Relaxed structures from a DFT study of interstitial Pt in WO3 (P21/c)

They can include metastable forms and reference structures, such as a clean host or a free molecule. Learned potentials proposed many of the starting structures, and made any amorphous part.

A periodic cell (O120PtW40, charge +6, atomic moments summing to 1.7 μB), relaxed in r2SCAN with forces of up to 0.11 eV/Å left:
161
Lattice="5.0934 -10.3897 7.7434 -10.3788 -5.1948 -7.7494 5.4774 -10.3897 -7.7316" pbc="T T T"
W -3.687 -14.42 -13.809
O -3.714 -14.591 -11.653
O -1.03 -16.553 -11.564
O -6.278 -11.384 -11.555
O 0.02 -18.39 -9.91
O -2.597 -18.015 -9.912
W -3.742 -14.17 -9.95
O -5.258 -13.183 -9.887
O 0.013 -13.222 -9.855
O -2.574 -12.781 -9.895
W 1.416 -14.331 -9.774
O 0.457 -15.847 -9.45
W -1.032 -21.978 -9.368
O -2.206 -20.596 -9.416
W -1.222 -16.873 -9.408
O -4.788 -15.792 -9.417
O -2.212 -15.373 -9.418
W -6.337 -11.572 -9.388
W -1.088 -11.553 -9.358
O -4.809 -10.574 -9.4
O -7.498 -10.198 -9.436
O -2.225 -10.174 -9.371
O 1.48 -19.145 -7.764
O -3.788 -13.953 -7.752
O 1.498 -13.977 -7.787
O -3.741 -8.748 -7.751
O -1.122 -22.397 -7.667
O -1.183 -17.181 -7.685
O 4.098 -12.07 -7.698
O -6.401 -11.974 -7.676
O -6.437 -6.78 -7.67
O -1.12 -11.991 -7.632
W -3.962 -14.294 -6.051
O 5.187 -10.216 -6.063
W 1.472 -9.219 -6.056
O 2.566 -20.936 -5.983
O -0.099 -20.556 -6.033
W 1.282 -19.411 -6.046
O 2.578 -15.79 -6.04
O -2.733 -15.739 -5.974
O 5.205 -15.408 -6.041
O -0.091 -15.343 -6.048
W 1.434 -14.368 -6.049
O -2.673 -10.56 -5.998
O 2.602 -10.619 -6.03
O -0.088 -10.16 -5.998
O -5.348 -10.093 -5.997
W -3.686 -9.036 -6.03
O -7.98 -5.397 -6.026
O 0.385 -23.174 -5.559
O 0.333 -17.898 -5.586
O 0.371 -12.765 -5.561
O 5.657 -12.805 -5.551
O -4.906 -12.722 -5.556
W -1.168 -11.785 -5.593
O -2.264 -7.939 -5.557
O -4.899 -7.537 -5.568
O 2.972 -23.596 -5.479
W -1.154 -22.21 -5.51
O -2.312 -18.353 -5.52
O 2.939 -18.378 -5.52
W 4.044 -16.965 -5.519
W -1.292 -16.847 -5.513
O -2.316 -13.154 -5.52
O 2.964 -13.211 -5.53
W 4.121 -11.811 -5.511
W -6.348 -11.528 -5.549
O -7.588 -8.022 -5.535
O 2.976 -8.014 -5.506
O 0.416 -7.569 -5.504
W -6.482 -6.613 -5.533
W -1.018 -6.511 -5.516
W 3.859 -22.065 -5.447
O 1.372 -19.771 -3.894
O 1.419 -14.654 -3.932
O 6.69 -14.655 -3.905
O -3.929 -14.605 -3.897
O -3.85 -9.392 -3.899
O -3.944 -4.227 -3.923
O 4.046 -16.554 -3.818
O -1.214 -16.507 -3.802
O -1.151 -11.354 -3.774
O 4.09 -11.381 -3.815
O -6.478 -11.324 -3.82
O 1.39 -9.481 -3.831
O -1.185 -6.166 -3.811
O 4.002 -21.706 -3.75
W 1.316 -19.377 -2.188
W 6.661 -19.39 -2.214
O 5.128 -18.393 -2.173
O -2.76 -17.975 -2.159
O 2.526 -17.996 -2.162
O 7.812 -18.011 -2.179
W -4.117 -14.414 -2.161
W 6.593 -14.304 -2.196
W 1.405 -14.22 -2.24
O -5.472 -13.216 -2.158
O -0.107 -13.177 -2.195
O 5.152 -13.213 -2.184
O 2.571 -12.84 -2.194
W -3.942 -8.964 -2.192
O -2.754 -7.607 -2.168
O 2.531 -7.606 -2.209
W 1.361 -3.783 -2.206
O -0.177 -2.814 -2.192
O -2.827 -2.469 -2.187
O -0.159 -18.331 -2.147
O -2.832 -12.794 -2.117
W 1.409 -8.987 -2.146
O -0.166 -8.071 -2.092
W -1.466 -11.718 -1.93
O 5.548 -21.003 -1.687
O 8.136 -20.618 -1.677
O -5.067 -15.885 -1.743
O 5.551 -15.823 -1.675
O -2.429 -15.362 -1.689
W 4.087 -11.605 -1.657
O -4.98 -10.611 -1.667
O -2.342 -10.192 -1.658
O 0.285 -5.416 -1.691
O -2.416 -5.02 -1.702
W 4.001 -16.847 -1.624
W -1.258 -16.748 -1.624
O 0.267 -15.719 -1.593
O 2.856 -15.408 -1.606
O 2.906 -10.224 -1.643
W -1.229 -6.412 -1.636
O 0.446 -10.747 -1.293
O 6.606 -19.194 -0.013
O -3.99 -14.01 -0.045
O 6.623 -13.971 -0.015
O -1.215 -12.149 -0.001
O 4.025 -12.049 0.045
O 1.408 -8.629 0.004
O 1.323 -3.6 -0.031
O 4.008 -17.222 0.083
O 1.299 -13.465 0.071
O -1.315 -6.796 0.076
Pt 0.622 -11.669 0.475
O 2.225 -10.737 1.424
O -0.26 -10.236 1.459
O 2.381 -15.785 1.653
O 7.696 -15.788 1.718
O -0.287 -15.303 1.653
O 5.006 -15.328 1.711
W 6.61 -14.363 1.69
O 4.924 -10.13 1.676
W 1.421 -8.922 1.738
O 2.394 -5.441 1.72
W 1.218 -4.001 1.668
W 1.256 -14.463 1.994
O 2.792 -13.22 2.16
O 5.462 -12.751 2.211
O 0.219 -12.596 2.176
W 3.944 -11.803 2.174
O 2.89 -8.041 2.202
O 0.147 -7.639 2.189
O 6.526 -14.586 3.833
O 1.226 -9.44 3.793
O 3.784 -11.372 3.868
W 3.65 -11.748 6.06

A periodic cell (O48PtW16, charge +2), relaxed in r2SCAN with forces of up to 0.28 eV/Å left:
65
Lattice="0 -10.3897 0 10.5708 0 0.0118 5.0934 -5.1948 7.7434" pbc="T T T"
O 3.999 -6.806 0.035
O 9.3 -1.613 0.041
O 4.306 -1.338 0.023
O 9.256 -6.774 0.1
W 6.534 -9.18 1.649
O 2.39 -10.573 1.696
O 7.634 -10.604 1.651
O 10.262 -10.169 1.742
W 1.228 -9.194 1.669
O 2.34 -5.422 1.734
O 7.626 -5.421 1.688
O 4.951 -4.951 1.724
W 6.5 -4 1.678
O 10.198 -4.97 1.786
O 2.819 -2.756 1.818
O 4.941 -10.083 1.869
W 11.717 -4.08 1.86
O 2.781 -7.998 2.14
O 5.499 -7.549 2.147
O 8.053 -2.808 2.139
W 9.199 -11.797 2.2
W 3.998 -11.668 2.249
O 8.059 -8.066 2.157
O 10.714 -7.548 2.201
W 3.932 -6.607 2.195
W 9.155 -6.643 2.173
O 10.748 -2.376 2.199
O 5.448 -2.339 2.257
O 6.537 -9.435 3.785
O 11.796 -9.363 3.845
O 6.472 -4.172 3.833
O 11.943 -4.091 3.793
O 9.109 -11.405 3.909
O 3.864 -6.228 3.91
O 9.058 -6.182 3.895
O 3.712 -11.463 3.953
W 6.448 -9.272 5.509
O 10.133 -8.002 5.522
W 6.362 -3.743 5.539
O 4.803 -13.231 5.579
O 10.197 -13.241 5.566
O 7.529 -12.757 5.598
W 11.673 -8.944 5.55
O 4.906 -8.082 5.578
O 7.499 -7.574 5.605
O 12.836 -7.556 5.614
W 11.848 -3.934 5.6
O 12.785 -12.727 5.689
O 10.686 -5.405 5.82
O 5.322 -10.698 5.905
W 9.079 -6.324 5.904
W 9.222 -11.739 6.048
O 10.628 -10.595 6.018
O 7.942 -10.23 5.988
O 5.376 -5.437 6.016
O 13.285 -4.986 5.997
O 7.976 -4.938 6.014
W 14.259 -11.614 6.116
O 13.246 -10.147 6.12
W 14.523 -6.554 6.056
Pt 7.792 -7.69 7.594
O 11.606 -14.053 7.661
O 6.341 -13.996 7.697
O 6.235 -8.898 7.729
O 11.597 -8.773 7.713

A periodic cell (O48PtW16, charge +5, atomic moments summing to 0.9 μB), relaxed in r2SCAN with forces of up to 0.25 eV/Å left:
65
Lattice="0 -10.3897 0 10.5708 0 0.0118 5.0934 -5.1948 7.7434" pbc="T T T"
O 9.334 -6.805 0.041
O 6.468 -8.755 0.07
O 4.199 -6.827 0.112
O 4.06 -1.601 0.099
O 9.416 -1.508 0.054
O 7.752 -5.334 1.557
W 6.573 -3.995 1.648
O 2.397 -10.639 1.682
O 7.657 -10.572 1.658
W 1.331 -9.237 1.717
O 2.378 -5.373 1.685
W 1.17 -3.779 1.727
W 6.561 -9.16 1.772
O 5.049 -5.037 1.813
O 10.342 -4.939 1.817
O 4.991 -10.101 1.881
O 10.315 -10.105 1.864
O 2.876 -8.044 1.975
O 8.171 -8.035 2.022
W 9.314 -6.63 2.035
O 8.083 -2.753 2.101
W 9.147 -11.699 2.241
O 10.843 -7.516 2.223
W 3.722 -6.405 2.18
O 2.829 -2.802 2.181
O 10.76 -2.292 2.247
W 3.998 -11.788 2.286
O 5.499 -2.368 2.294
O 5.874 -7.232 2.885
O 11.923 -9.333 3.841
O 8.835 -6.278 3.812
O 6.582 -4.248 3.835
O 6.599 -9.513 3.905
O 3.61 -6.284 3.92
O 11.904 -4.189 3.893
O 3.79 -11.355 3.99
O 9.077 -11.404 3.961
Pt 6.892 -6.151 4.385
O 4.824 -13.192 5.49
O 10.129 -8.059 5.482
O 10.198 -13.27 5.608
W 11.702 -9.042 5.563
O 4.895 -8.111 5.645
O 7.546 -7.646 5.561
O 5.387 -5.54 5.614
W 11.906 -3.949 5.615
W 6.337 -14.043 5.713
O 7.556 -12.755 5.699
O 12.811 -12.721 5.693
W 6.561 -9.331 5.652
O 12.787 -7.561 5.74
O 7.835 -5.201 5.833
O 5.365 -10.693 6.029
O 10.72 -10.639 5.974
O 10.604 -5.424 6.02
W 9.304 -11.793 6.112
W 14.26 -11.569 6.06
W 14.44 -6.688 6.057
W 9.231 -6.548 6.134
O 13.283 -4.994 6.106
O 8.035 -10.237 6.158
O 13.27 -10.092 6.174
O 6.285 -14.142 7.614
O 6.363 -8.762 7.74
O 11.514 -8.767 7.691

A periodic cell (O48PtW16, charge +5, atomic moments summing to 0.9 μB), relaxed in r2SCAN with forces of up to 0.16 eV/Å left:
65
Lattice="0 -10.3897 0 10.5708 0 0.0118 5.0934 -5.1948 7.7434" pbc="T T T"
O 4.325 -6.764 0.006
O 4.233 -1.387 0.044
O 2.293 -5.62 1.247
O 7.6 -10.565 1.615
W 6.469 -9.042 1.605
O 7.769 -5.373 1.565
W 6.588 -4.019 1.637
O 2.4 -10.627 1.671
W 1.248 -9.249 1.686
O 8.071 -7.941 1.653
O 5.02 -4.976 1.844
O 2.81 -2.844 1.815
O 2.779 -7.998 1.933
W 11.681 -3.74 1.861
O 8.105 -2.782 1.919
O 10.246 -10.192 1.988
O 5.019 -10.145 1.997
W 3.914 -6.564 2.135
O 10.736 -2.296 2.124
W 3.992 -11.782 2.158
W 8.979 -11.612 2.202
O 5.455 -7.558 2.249
O 10.717 -7.618 2.23
W 9.24 -6.602 2.207
O 10.369 -4.975 2.172
O 5.463 -2.387 2.212
O 6.92 -9.075 3.732
O 3.624 -6.185 3.816
O 6.77 -3.981 3.846
O 12.135 -3.976 3.82
O 3.644 -11.554 3.922
O 11.959 -9.277 3.856
O 8.847 -6.423 3.894
O 8.826 -11.508 3.95
O 10.22 -13.226 5.433
W 6.484 -8.874 5.39
O 4.924 -7.986 5.358
O 4.88 -13.233 5.453
O 5.533 -10.655 5.548
W 11.696 -8.902 5.544
O 10.179 -7.958 5.505
W 6.363 -3.81 5.545
W 11.799 -3.967 5.57
O 12.873 -7.494 5.725
O 5.425 -5.439 5.744
O 10.719 -5.427 5.651
O 10.631 -10.571 5.812
W 14.251 -11.602 5.909
O 7.54 -7.496 5.932
O 12.844 -12.72 6.022
W 9.301 -11.746 6.02
W 14.427 -6.425 6.03
O 13.317 -10.109 6.076
W 9.068 -6.349 6.072
O 8.085 -4.867 6.062
O 13.336 -4.904 6.09
O 7.383 -12.599 6.166
O 7.937 -10.157 6.247
Pt 6.482 -11.023 7.238
O 11.345 -14.136 7.615
O 15.096 -11.663 7.617
O 6.134 -14.202 7.708
O 5.979 -9.13 7.711
O 11.535 -8.86 7.669
O 14.548 -6.667 7.74

A periodic cell (O48PtW16, charge +6, atomic moments summing to 1.7 μB), relaxed in r2SCAN with forces of up to 0.33 eV/Å left:
65
Lattice="0 -10.3897 0 10.5708 0 0.0118 5.0934 -5.1948 7.7434" pbc="T T T"
O 9.423 -1.63 0.048
O 4.115 -6.834 0.09
O 9.426 -6.637 0.078
O 6.43 -3.499 0.077
O 4.177 -1.525 0.104
O 7.803 -10.49 1.515
W 6.638 -9.153 1.591
O 7.699 -5.334 1.64
O 2.407 -10.514 1.7
W 1.195 -8.937 1.718
O 2.443 -5.421 1.674
O 5.113 -10.193 1.815
O 10.373 -10.13 1.825
W 1.39 -4.031 1.83
W 6.584 -3.946 1.765
O 5.023 -4.929 1.867
O 10.371 -4.884 1.893
O 2.931 -2.804 2.013
O 8.184 -2.799 2.013
W 9.359 -1.419 2.029
O 8.09 -7.921 2.133
W 3.755 -11.551 2.192
O 2.838 -7.969 2.16
O 5.53 -7.586 2.311
O 10.762 -7.467 2.263
W 4.052 -6.588 2.289
W 9.178 -6.477 2.256
O 10.872 -2.305 2.293
O 5.899 -1.995 2.861
O 8.841 -11.439 3.811
O 6.609 -9.497 3.789
O 3.646 -11.387 3.925
O 11.867 -9.316 3.906
O 6.545 -4.224 3.878
O 12.035 -4.148 3.853
O 3.828 -6.184 3.996
O 9.077 -6.125 3.959
Pt 6.93 -11.317 4.402
O 10.229 -13.223 5.466
O 7.594 -12.809 5.548
O 4.89 -8.044 5.5
O 10.176 -7.972 5.544
O 4.902 -13.25 5.594
W 11.663 -8.967 5.597
W 6.312 -3.963 5.608
W 11.816 -3.848 5.579
O 12.87 -12.739 5.729
O 5.431 -10.713 5.655
O 7.599 -7.554 5.687
O 12.846 -7.529 5.733
O 7.873 -10.365 5.842
W 6.41 -8.842 5.883
O 10.622 -10.591 6.033
O 5.42 -5.519 6.009
O 10.744 -5.386 5.965
W 9.286 -11.776 6.128
W 14.309 -11.572 6.107
W 14.311 -6.426 6.061
W 9.174 -6.319 6.138
O 13.275 -10.121 6.172
O 8.019 -4.952 6.182
O 13.336 -4.922 6.181
O 11.576 -13.916 7.644
O 6.342 -13.921 7.729
O 6.331 -8.843 7.692

A periodic cell (O48PtW16, charge +6, atomic moments summing to 1.7 μB), relaxed in r2SCAN with forces of up to 0.29 eV/Å left:
65
Lattice="0 -10.3897 0 10.5708 0 0.0118 5.0934 -5.1948 7.7434" pbc="T T T"
O 8.933 -6.51 0.03
O 6.984 -3.848 0.034
O 3.781 -6.563 0.096
O 9.157 -1.478 0.059
O 3.658 -1.41 0.055
O 4.987 -10.177 1.637
W 1.438 -9.307 1.623
O 10.891 -7.618 1.58
W 1.265 -3.739 1.623
O 10.388 -10.181 1.653
O 5.139 -5.016 1.671
O 10.238 -4.863 1.714
W 6.56 -3.962 1.714
W 6.369 -9.069 1.787
W 9.329 -6.847 1.837
O 5.613 -2.331 1.823
O 7.642 -10.676 1.912
O 5.484 -7.548 1.954
O 2.314 -5.356 2.028
O 10.878 -2.287 2.017
O 2.456 -10.703 2.125
O 8.218 -8.17 2.125
W 4.021 -11.85 2.193
W 9.149 -11.564 2.231
O 2.826 -8.028 2.192
W 3.744 -6.463 2.205
O 2.915 -2.902 2.233
O 7.811 -5.386 2.371
O 8.324 -2.934 2.478
Pt 9.25 -4.558 3.429
O 6.379 -9.279 3.774
O 11.555 -9.146 3.794
O 9.676 -6.43 3.771
O 4.239 -11.627 3.934
O 9.354 -11.361 3.95
O 4.034 -6.279 3.912
O 6.185 -3.899 3.872
O 11.038 -3.996 3.991
O 8.283 -4.801 5.147
O 7.536 -7.395 5.431
O 12.879 -12.763 5.495
W 11.793 -8.974 5.509
W 6.597 -8.939 5.504
W 6.395 -14.071 5.601
O 7.556 -12.699 5.614
O 13.295 -10.159 5.64
O 12.851 -7.55 5.579
O 4.905 -8.021 5.733
O 13.182 -5.016 5.742
O 7.983 -10.072 5.822
W 11.87 -14.164 5.878
O 10.189 -13.137 5.92
O 10.166 -8.02 5.948
O 4.888 -13.169 6.016
W 14.474 -11.484 5.964
W 9.213 -11.584 6.126
O 5.368 -10.522 6.096
O 10.656 -10.512 6.127
W 9.205 -6.51 6.106
W 14.534 -6.478 6.082
O 5.396 -5.377 6.063
O 10.552 -5.354 6.208
O 6.899 -14.42 7.643
O 11.924 -14.044 7.739
O 6.572 -8.8 7.66

A periodic cell (O48PtW16, charge +6, net moment 2 μB), relaxed in HSE06 with forces of up to 0.17 eV/Å left:
65
Lattice="0 -10.3897 0 10.5708 0 0.0118 5.0934 -5.1948 7.7434" pbc="T T T"
O 1.267 -8.27 0.009
O 9.27 -1.48 0.025
O 3.91 -1.604 0.106
Pt 0.635 -6.466 0.485
O 2.229 -5.583 1.438
O 10.335 -5.03 1.483
O 4.986 -10.156 1.701
O 10.319 -10.099 1.681
W 6.501 -9.074 1.665
O 7.686 -5.342 1.681
O 4.963 -4.931 1.693
W 6.439 -3.962 1.705
W 1.342 -3.688 1.693
O 2.374 -10.63 1.752
O 7.678 -10.501 1.804
O 10.721 -2.41 2.044
W 9.063 -11.711 2.143
W 11.824 -9.286 2.101
O 2.791 -8.046 2.066
O 5.435 -7.551 2.085
W 3.853 -6.599 2.124
O 8.033 -2.753 2.122
W 4.023 -11.669 2.21
O 10.778 -7.396 2.159
O 5.473 -2.345 2.168
O 8.027 -7.928 2.297
W 9.017 -6.46 2.323
O 2.853 -2.805 2.25
O 9.26 -11.429 3.84
O 3.839 -6.256 3.824
O 11.761 -4.29 3.762
O 6.535 -4.196 3.751
O 6.384 -9.406 3.9
O 11.774 -9.356 3.872
O 3.945 -11.326 3.95
O 9.076 -6.03 3.975
W 6.468 -3.734 5.434
O 5.012 -13.07 5.466
O 7.693 -12.842 5.507
O 7.666 -7.58 5.497
W 11.752 -4.133 5.497
O 10.303 -13.227 5.578
O 12.827 -12.815 5.586
W 6.663 -9.085 5.571
O 10.225 -7.924 5.624
O 12.921 -7.607 5.626
O 5.001 -8.027 5.736
W 11.69 -8.865 5.769
W 14.155 -11.741 5.894
O 7.993 -10.265 5.893
O 13.224 -5.055 5.906
W 9.341 -11.744 6.001
O 10.699 -10.562 5.999
W 4.03 -6.515 6.045
O 10.561 -5.423 6.041
O 5.337 -5.28 6.005
O 13.318 -10.206 6.056
W 8.956 -6.362 6.171
O 7.855 -4.974 6.214
O 5.58 -10.712 6.491
O 11.733 -14.035 7.715
O 14.462 -12.147 7.715
O 9.152 -11.974 7.711
O 11.671 -8.776 7.702
O 6.605 -8.674 7.724

A periodic cell (O48PtW16, charge +5, net moment 1 μB), relaxed in HSE06 with forces of up to 0.22 eV/Å left:
65
Lattice="0 -10.3897 0 10.5708 0 0.0118 5.0934 -5.1948 7.7434" pbc="T T T"
O 1.256 -8.74 0.041
O 9.204 -6.753 0.031
O 6.682 -3.599 0.049
O 9.324 -1.694 0.086
O 3.84 -1.612 0.111
O 7.651 -10.686 1.616
O 2.47 -5.438 1.593
W 1.465 -4.001 1.557
O 5 -10.218 1.678
W 6.485 -9.245 1.657
O 5.089 -4.988 1.727
O 10.249 -4.836 1.698
O 2.386 -10.538 1.836
O 10.371 -10.185 1.768
W 1.296 -8.822 1.763
W 8.998 -6.613 1.809
W 6.515 -3.739 1.77
O 7.64 -5.471 1.856
W 9.272 -11.513 2.138
O 8.102 -8.101 2.118
O 2.838 -7.937 2.097
O 5.448 -2.343 2.109
W 3.729 -11.648 2.152
O 5.529 -7.647 2.151
O 10.702 -7.476 2.216
W 4.127 -6.5 2.175
O 2.766 -2.839 2.204
O 8.219 -3.003 2.412
O 10.72 -2.459 2.376
Pt 9.821 -3.908 3.364
O 6.552 -9.486 3.748
O 9.085 -11.292 3.842
O 3.854 -11.432 3.905
O 11.759 -9.271 3.856
O 3.972 -6.26 3.874
O 9.183 -5.698 3.865
O 11.644 -4.396 3.866
O 6.38 -4.164 3.882
O 10.055 -13.319 5.219
W 6.679 -9.108 5.446
O 7.705 -7.653 5.394
O 12.826 -12.853 5.579
O 7.552 -12.84 5.617
W 11.69 -8.952 5.564
O 5.049 -8.057 5.606
O 10.214 -7.921 5.642
O 12.935 -7.642 5.639
W 6.37 -3.79 5.577
O 4.835 -13.193 5.665
W 11.92 -3.965 5.714
W 14.424 -11.531 5.899
O 13.228 -5.095 5.939
W 9.216 -11.742 5.997
O 5.318 -10.57 5.975
O 10.608 -10.604 5.965
O 7.953 -10.309 5.982
O 13.194 -10.256 5.991
W 4.008 -6.661 6.088
O 5.265 -5.397 6.094
O 7.821 -5.085 6.073
W 9.058 -6.379 6.167
O 10.528 -5.366 6.155
O 6.54 -8.796 7.635
O 11.646 -14.023 7.666
O 9.23 -12.08 7.696

A periodic cell (O48PtW16, charge +4), relaxed in HSE06 with forces of up to 0.20 eV/Å left:
65
Lattice="0 -10.3897 0 10.5708 0 0.0118 5.0934 -5.1948 7.7434" pbc="T T T"
O 9.315 -6.779 0.048
O 3.98 -1.634 0.034
O 6.502 -8.727 0.079
O 4.061 -6.858 0.095
O 9.191 -1.707 0.141
O 5.17 -5.089 1.625
O 10.39 -10.258 1.744
W 1.277 -9.246 1.677
O 7.882 -5.291 1.743
O 10.461 -5.023 1.73
W 6.616 -4.023 1.651
W 1.159 -3.769 1.693
O 2.516 -10.524 1.75
O 7.783 -10.471 1.768
O 5.11 -10.208 1.82
W 6.514 -9.079 1.776
O 2.508 -5.308 1.805
O 10.823 -7.626 2.147
W 3.799 -6.465 2.077
O 2.829 -7.939 2.158
O 8.122 -7.936 2.201
W 9.32 -6.606 2.246
O 2.756 -2.748 2.177
O 5.455 -2.494 2.226
O 10.668 -2.379 2.214
W 3.999 -11.819 2.253
W 9.074 -11.691 2.323
O 7.993 -2.714 2.357
O 5.618 -7.521 2.558
O 6.654 -9.541 3.934
O 11.801 -9.385 3.857
O 9.287 -6.207 3.941
O 4.038 -6.034 3.903
O 11.824 -4.194 3.917
O 3.903 -11.458 3.953
O 9.17 -11.322 4.023
O 6.505 -4.589 3.998
Pt 5.865 -6.542 4.417
O 4.974 -7.983 5.403
O 7.467 -7.447 5.403
O 4.98 -13.214 5.587
O 10.219 -13.216 5.614
O 7.622 -12.783 5.557
W 6.546 -9.275 5.634
W 11.682 -9.041 5.55
O 10.201 -8.057 5.605
O 12.91 -7.62 5.599
W 11.728 -3.915 5.611
W 6.484 -14.143 5.68
O 12.907 -12.875 5.692
O 5.341 -10.566 6.033
W 9.24 -11.697 6.105
W 14.296 -11.658 6.096
O 10.675 -10.63 6.091
O 13.23 -10.239 6.056
W 9.09 -6.404 6.093
O 5.443 -5.591 6.072
O 10.676 -5.434 6.075
O 8.046 -4.974 6.114
O 8.049 -10.197 6.167
W 14.249 -6.518 6.217
O 13.274 -5.035 6.205
O 6.412 -14.083 7.658
O 11.773 -8.786 7.717
O 6.399 -8.724 7.713

A periodic cell (O48PtW16, charge +3, net moment 1 μB), relaxed in HSE06 with forces of up to 0.18 eV/Å left:
65
Lattice="0 -10.3897 0 10.5708 0 0.0118 5.0934 -5.1948 7.7434" pbc="T T T"
O 1.459 -8.791 0.035
O 3.695 -6.758 0.016
O 9.155 -6.69 0.034
O 3.943 -1.561 0.069
O 9.152 -1.604 0.124
Pt 1.819 -6.953 0.695
O 5.043 -5.009 1.649
O 5.007 -10.209 1.716
O 10.285 -10.211 1.683
W 6.487 -9.206 1.692
O 10.31 -4.97 1.742
W 6.554 -3.993 1.67
W 1.142 -3.865 1.693
O 2.393 -10.66 1.81
O 7.683 -10.608 1.809
O 2.415 -5.382 1.778
O 7.719 -5.399 1.827
W 1.223 -9.357 1.856
O 10.829 -7.485 1.853
O 5.497 -7.554 2.142
O 5.527 -2.422 2.081
O 10.741 -2.33 2.118
W 9.096 -11.803 2.211
O 8.105 -8.038 2.152
W 9.14 -6.599 2.189
O 2.815 -2.846 2.163
W 3.971 -1.481 2.195
O 2.853 -7.974 2.306
W 4.048 -6.511 2.315
O 8.074 -2.86 2.276
O 6.402 -9.325 3.825
O 11.648 -9.299 3.791
O 6.376 -4.231 3.831
O 11.725 -4.14 3.843
O 3.96 -11.506 3.89
O 9.203 -11.41 3.918
O 9.269 -6.364 3.898
O 4.029 -6.132 3.989
O 7.61 -12.87 5.497
W 6.399 -8.966 5.531
O 12.9 -7.611 5.543
W 6.52 -3.884 5.529
W 11.712 -3.8 5.55
O 12.897 -12.847 5.591
W 11.833 -9.002 5.582
O 7.611 -7.659 5.592
O 4.954 -13.202 5.723
O 10.202 -13.171 5.671
O 4.895 -7.951 5.659
O 10.241 -8.037 5.734
O 13.165 -10.268 5.845
O 7.878 -10.266 5.916
O 7.907 -5.117 5.922
W 9.114 -11.56 5.979
O 10.582 -5.381 6.042
O 13.185 -5.064 6.031
W 14.455 -11.693 6.062
O 5.286 -10.558 6.053
O 10.568 -10.582 6.108
W 9.173 -6.484 6.094
W 14.418 -6.364 6.178
O 5.309 -5.351 6.211
O 11.692 -14.054 7.742
O 11.827 -8.878 7.711
O 6.402 -8.834 7.72

A periodic cell (O48PtW16, charge +2), relaxed in HSE06 with forces of up to 0.19 eV/Å left:
65
Lattice="0 -10.3897 0 10.5708 0 0.0118 5.0934 -5.1948 7.7434" pbc="T T T"
O 1.307 -8.822 0.018
O 3.971 -1.542 0.011
O 4.012 -6.675 0.077
O 9.261 -6.716 0.141
O 9.226 -1.528 0.067
W 6.515 -3.956 1.604
O 2.398 -10.514 1.74
O 5.026 -10.175 1.698
W 6.534 -9.194 1.69
O 5.054 -4.975 1.75
W 1.236 -4.014 1.674
O 7.728 -10.542 1.789
O 10.317 -10.161 1.794
W 11.685 -9.026 1.772
O 7.697 -5.359 1.758
O 2.432 -5.348 1.781
O 10.293 -4.991 1.798
O 5.473 -2.327 1.939
W 3.738 -11.651 2.018
O 2.747 -2.738 2.038
O 5.467 -7.576 2.148
O 8.032 -2.801 2.143
O 10.725 -2.381 2.126
W 9.196 -11.817 2.228
O 2.772 -7.961 2.155
O 8.063 -7.948 2.202
O 10.723 -7.522 2.198
W 3.944 -6.599 2.228
W 9.105 -6.509 2.261
O 11.846 -9.381 3.813
Pt 5.181 -12.959 3.88
O 9.145 -11.488 3.938
O 3.87 -11.427 3.86
O 6.466 -9.342 3.853
O 3.915 -6.224 3.931
O 6.479 -4.105 3.93
O 11.803 -4.077 3.856
O 9.123 -6.189 3.978
W 11.865 -9.066 5.532
W 6.439 -8.963 5.555
O 10.237 -8.052 5.598
O 4.917 -7.986 5.637
O 7.613 -7.601 5.619
O 12.892 -7.617 5.594
W 11.752 -3.748 5.566
O 10.223 -13.187 5.669
O 7.632 -12.819 5.747
O 12.915 -12.763 5.653
O 4.905 -13.236 5.815
W 6.656 -3.917 5.774
O 5.328 -10.588 6.037
O 10.662 -10.578 5.987
O 7.952 -10.211 6.003
O 13.258 -10.208 6.046
W 9.28 -6.555 6.018
O 10.64 -5.408 6.002
O 7.991 -5.047 6.019
O 13.227 -5.02 6.005
W 9.147 -11.547 6.107
W 14.42 -6.367 6.106
O 5.36 -5.39 6.088
W 14.445 -11.617 6.188
O 11.725 -14.035 7.728
O 6.375 -8.883 7.705
O 11.697 -8.862 7.651

A periodic cell (O48PtW16, charge +3, net moment 1 μB), relaxed in HSE06 with forces of up to 0.18 eV/Å left:
65
Lattice="0 -10.3897 0 10.5708 0 0.0118 5.0934 -5.1948 7.7434" pbc="T T T"
O 6.481 -8.759 0.069
O 4.093 -6.847 0.084
O 9.331 -6.785 0.066
O 4.038 -1.598 0.086
O 9.261 -1.645 0.126
W 1.293 -9.238 1.677
O 2.433 -5.323 1.683
O 5.108 -5.05 1.693
W 6.603 -4.029 1.68
W 1.124 -3.769 1.697
O 2.498 -10.553 1.753
O 7.756 -10.482 1.78
O 10.38 -10.227 1.77
W 6.473 -9.05 1.78
O 7.83 -5.335 1.751
O 10.396 -4.998 1.774
O 5.084 -10.191 1.855
O 2.826 -7.965 2.107
W 3.733 -6.429 2.119
O 8.121 -7.959 2.176
O 10.824 -7.614 2.158
O 2.77 -2.777 2.151
O 5.471 -2.467 2.244
O 10.689 -2.351 2.211
W 3.988 -11.829 2.262
W 9.058 -11.663 2.302
W 9.309 -6.619 2.252
O 8.022 -2.732 2.302
O 5.612 -7.492 2.505
O 6.656 -9.492 3.932
O 11.847 -9.37 3.859
O 3.755 -6.086 3.888
O 6.518 -4.5 3.94
O 11.844 -4.191 3.897
O 3.871 -11.481 3.964
O 9.154 -11.33 4.008
O 9.241 -6.253 3.954
Pt 5.886 -6.459 4.328
O 5.034 -7.925 5.392
O 5.011 -13.197 5.593
O 10.245 -13.211 5.596
O 7.654 -12.801 5.57
W 6.527 -9.268 5.64
W 11.725 -9.058 5.561
O 10.286 -8.025 5.625
O 7.636 -7.596 5.617
W 11.703 -3.959 5.603
W 6.505 -14.151 5.664
O 12.915 -12.873 5.724
O 12.952 -7.638 5.66
O 5.339 -10.572 6.01
O 5.457 -5.531 6.008
O 10.697 -5.443 6.029
W 9.246 -11.686 6.113
W 14.281 -11.693 6.107
O 10.699 -10.628 6.065
O 13.266 -10.225 6.084
W 9.061 -6.467 6.123
O 8.053 -4.995 6.101
O 8.032 -10.243 6.169
W 14.288 -6.505 6.188
O 13.298 -5.019 6.184
O 6.418 -14.094 7.663
O 11.75 -8.821 7.737
O 6.322 -8.735 7.711
